Simulation summary

At the PET-MAD-S 1.6+D3(BJ) (machine-learned potential) level, CdZnS2 (space group P3m1) shows a cell volume per atom of 22.0 Å^3/atom.
At the GGA-PBE level, Al3AsSb2 (space group P3m1) (remark: doubtful) shows a cell volume per atom of 28.0 Å^3/atom.
As measured, Ti2N (P42/mnm) has a formation enthalpy of -1.373 eV/atom (handbook value quoted as experimental). According to SevenNet-l3i5 (machine-learned potential), anti-rutile Ti2N has a formation energy of -1.38 eV atom⁻¹.
At the r²SCAN+rVV10 level, an ultrathin sheet of GeBi2SeTe3 (bilayer, parallel stacking, Se over Bi) (remark: doubtful: it includes the strain energy of another functional's geometry) shows a bilayer binding energy of 0.247 J m-2.
At the HSE level, NaLiNb2O6 (space group R3) (superlattice with a 1 + 1 repeat) shows a calculated VBM–CBM gap of 4.68 eV.
Experiment gives Li2AgBi (F-43m) a volume of 19.10 Å³/atom (diffraction). According to GGA-PBE, Li2AgBi (space group F-43m) has a cell volume per atom of 20.0 Å^3/atom.
According to SCAN, BaPbHf2O6 (space group P4/mmm) (remark: doubtful) has a reciprocal of the direction-averaged inverse hole effective mass of 1.547 m_e.
According to HSE, an ultrathin sheet of Bi2SeTe2 (bilayer, one layer rotated by 180°, Te directly above Te) has an E_vac − E_VBM of 5.50 eV.
At the PET-OMat-S (machine-learned potential) level, LiCdB2 (space group P-6m2) (superlattice with a 1 + 1 repeat) shows a formation energy of 0.19 eV atom⁻¹.
At the DFT-LDA level, CdZn3Se2Te2 (space group P3m1) shows a compression modulus of 57 GPa.
According to r²SCAN+rVV10, an ultrathin sheet of BiSbSeTe2 (bilayer, parallel stacking, Te over Sb) (remark: doubtful) has an E_vac − E_VBM of 5.11 eV.
According to r²SCAN, CoNiAs2 (space group P-3m1) has a cell volume per atom of 13.8 Å^3/atom.
According to DFT-LDA, HfZrTi2Ge4 (space group Pmm2) (superlattice with a 1 + 1 repeat) has a formation energy of -0.58 eV atom⁻¹.
At the vdW-DF-cx level, HfZrO4 (space group Pc) shows a conduction-band effective mass of 1.39 m_e.
At the SCAN level, CoCuAs2P2 (space group P-1) (superlattice with a 2 + 2 repeat) shows a D(E) averaged from about 0.4 eV below to about 0.4 eV above EF of 0.280 states/eV per atom.
According to SevenNet-l3i5 (machine-learned potential), SnSi2 (space group Imma) has a cell volume per atom of 24.7 Å^3/atom.
According to PET-OMat-S (machine-learned potential), FeCoPtNi (space group Pmmm) has a cell volume per atom of 12.4 Å^3/atom.
According to GGA-PBE, an ultrathin sheet of ZrS2 (bilayer, parallel stacking, S over Zr) has an E_vac − E_VBM of 6.34 eV.
According to GGA-PBE, SrPtAl (space group P-6m2) has a cell volume per atom of 25.1 Å^3/atom.
According to r²SCAN+D3(BJ), HfZrS2SeTe (space group Pm) (superlattice with a 2 + 2 repeat) has a ρ_calc of 5.865 g/cc, a ⟨dNN⟩ of 2.625 Å, a length of lattice vector a of 6.487 Å, a b-axis length of 3.731 Å, a lattice parameter c of 25.29 Å and a conventional unit-cell parameter β of 91.01 degrees.
According to HSE03, a sheet of MoS2 (two layers, turned 180°, S over a hollow) has a calculated smallest direct gap of 2.186 eV.
According to GGA-PBEsol, Ag3Au3In2 (space group P-6m2) has a cell volume per atom of 17.8 Å^3/atom.
At the r²SCAN level, Co2Ni2SiGe3 (space group P1) (2 + 2 superlattice) shows a D(E) averaged from about 0.4 eV below to about 0.4 eV above EF of 0.322 states/eV per atom.
According to SevenNet-0 (machine-learned potential), HfTiCO (space group R3m) has an arithmetic mean of the Voigt and Reuss shear moduli of 55.56 GPa, an aggregate Young's modulus Y (VRH) of 150.4 GPa, an elastic stiffness c11 of 279.8 GPa, an elastic stiffness c12 of 153.2 GPa, an elastic stiffness c13 of 125.0 GPa and an elastic stiffness c33 of 205.0 GPa.
At the rVV10 level, Mg3Sb2As2P2 (space group P-42m) (superlattice with a 2 + 2 repeat) shows a cell volume per atom of 27.8 Å^3/atom.
According to SCAN, Nb2Mo2W2IrPt (space group P1) (superlattice with a 2 + 2 repeat) has a D(E) averaged from about 0.4 eV below to about 0.4 eV above EF of 0.947 states/eV per atom.
According to SevenNet-0 (machine-learned potential), Fe4MnPtPd2 (space group Pmmm) (superlattice with a 2 + 2 repeat) has a cell volume per atom of 13.1 Å^3/atom.
When MnSO4 (Cmcm) is measured, the ordered moment is 4.8 μB (orthorhombic, for Mn, 4.2 K). At the GGA-PBE level, MnSO4 (space group Cmcm) shows a highest spin magnetic moment among all atomic sites of 4.140 μ_B.
According to rev-vdW-DF2, Sn2Ge2TeSSe2 (space group Pm) (superlattice with a 2 + 2 repeat) has a cell volume per atom of 26.2 Å^3/atom.
In the lab, SnSb (phase not stated) shows a band gap of 0 eV (a metal, no gap). According to GGA-PBEsol, SnSb (space group P6/mmm) (superlattice with a 2 + 2 repeat) has a calculated VBM–CBM gap of 0.00 eV.
At the HSE06@PBE level, an ultrathin sheet of PtS2 (bilayer, parallel stacking, S above subsurface S) (remark: doubtful: the step to a band edge, which was taken from another method's bands, may not hold here) shows an E_vac − E_VBM of 5.90 eV.
According to GGA-PBEsol, MgZnSi2S6 (space group P1) (superlattice with a 1 + 1 repeat) has a cell volume per atom of 21.3 Å^3/atom.